Computed values

Crystal, Symmetry, Case, measured, Theory, Remark, Result
tin ditelluride, Fd-3m, -, -, DFT-PBEsol, without LO-TO splitting, top optical phonon 137 cm-1
Cr2FeRuN, P4/mmm, at 1.5 GPa, -, DFT-PBEsol, -, lattice constant a 3.759 Å; lattice constant c 3.663 Å; density 8.820 g/cm³; mean distance to the nearest neighbour 2.009 Å; shortest distance from N to its first shell of neighbours 1.832 Å; longest distance from N to its first shell of neighbours 1.879 Å
FeSi-type RuSi, P213, -, band gap 0.31 eV (activated resistivity), HSE06@PBE, -, calculated band gap 0.53 eV
SnO, Pmn21, at 3 GPa, SnO (P4/nmm) at ambient pressure: smallest direct gap 2.27 eV, DFT-HSE06, -, calculated smallest direct gap 2.464 eV
GeBi2S4, -, nanosheet, -, DFT-HSE06, -, calculated smallest direct gap 0.865 eV
TiYSc2O6, R32, at 10 GPa, -, mBJ, -, largest spin moment on one atom 0.923 μB
magnesium cadmium zinc oxide Mg3CdZn2O6, Cm, -, -, PBE0@PBE, -, calculated band gap 3.64 eV
hafnium carbide Hf3C2, P63/mmc, external pressure of 6 GPa, -, DFT-r2SCAN, -, volume 14.5 Å³/atom
MnIn2O4, Fd-3m, +1.5% biaxial strain in the (001) plane, -, PBE+U, -, net moment 0.00 μB/atom
Bi4O4Cl3Br, Amm2, -1.5% (001) biaxial strain, -, SevenNet-0+D3(BJ) (machine-learned potential), -, "energy relative to the unstrained cell 3.499 meV/atom; mean in-plane stress, positive in tension -1.970 GPa"
zinc-blende cadmium(II) telluride, -, "under biaxial strain of +1.5% in the (001) plane, other dimensions fixed", unstrained CdTe (F-43m): band gap 1.5 eV (bulk), DFT (LDA), -, calculated band gap 0.54 eV
cadmium titanium tin oxide Cd2TiSnO6, R3, -1% (0001) biaxial strain, -, PET-OMAD-S (machine-learned potential), -, "energy relative to the unstrained cell 2.231 meV/atom; mean in-plane stress, positive in tension -2.920 GPa"
alpha-Si3N4, P31c, +0.5% uniaxial strain along [1-100], -, MACE-MPA-0+D3(BJ) (machine-learned potential), -, "energy relative to the unstrained cell 0.274 meV/atom; uniaxial stress, positive in tension 1.698 GPa"
Zr4CN3, Pm-3m, -, -, MACE-MPA-0 (machine-learned potential), -, longitudinal speed of sound in a polycrystal 8.050 km/s; transverse speed of sound in a polycrystal 4.726 km/s; elastic Debye temperature 674.3 K
thorium(IV) oxide, Fm-3m, -, volume 14.63 Å³/atom (diffraction), SevenNet-l3i5 (machine-learned potential), -, volume 14.8 Å³/atom
YbNi2SiGe, I4mm, -, -, PET-OMat-S (machine-learned potential), -, bulk modulus 130 GPa